Computed values

[SevenNet-l3i5+D3(BJ) (machine-learned potential)] rock-salt ZnO (Fm-3m), +2% uniaxial strain along [110]: volume = 10.0 Å³/atom; vs experiment: unstrained ZnO (P63mc): volume = 11.80 Å³/atom (diffraction)
[LDA] Zn₂NCl (P3m1, No. 156): Voigt–Reuss–Hill shear modulus = 21.81 GPa, Young's modulus (Voigt–Reuss–Hill average) = 59.08 GPa, elastic constant C11 = 157.1 GPa, elastic constant C12 = 82.11 GPa, elastic constant C13 = 24.24 GPa
[LDA] ScGe₂SbS₅ (P3m1, No. 156): calculated electronic band gap = 0.59 eV
[GGA-PBEsol] ordered Mg₀.₇₅Cd₀.₂₅CuO₂ (Pm, No. 6): calculated electronic band gap = 0.00 eV
[rigid-ion Morse (force field)] ZnMg₂O₃ (P-3m1, No. 164), (0001)-plane biaxial strain: -2.4%: strain energy = 12.94 meV/atom, avg. in-plane stress (+ = tension) = -9.610 GPa
[GGA-PBEsol] Zn7S4Se3 (R3m), -0.8% biaxial strain in the (0001) plane: calculated direct gap Eg,dir = 1.375 eV
[LDA] ordered Al₀.₅In₀.₅N (R-3m, No. 166), ε_[0001] = +0.75%, uniaxial: volume = 10.3 Å³/atom
[GGA-PBE] CdPb2Te3 (P-3m1) (remark: doubtful: the gap is so narrow that the bands may be inverted): harmonic average of the effective mass of holes over crystal directions = 0.444 m_e
[r2SCAN+D3(BJ)] TlCdAg₂ (Pmm2, No. 25): N(E) within ~0.2 eV of EF = 0.291 states/eV per atom, ⟨vF⟩ = 10.55 10⁵ m/s
[GGA-PBEsol] B₃NP₂ (P3m1, No. 156): calculated direct gap Eg,dir = 0.512 eV
[GGA-PBE] Ga₈FeLu₂ (P4/mmm, No. 123): net spin moment = 0.00 μB per atom
[GGA-PBEsol] orthorhombic Ca₂Si (remark: without LO-TO splitting): ω_max(Γ) = 263 1/cm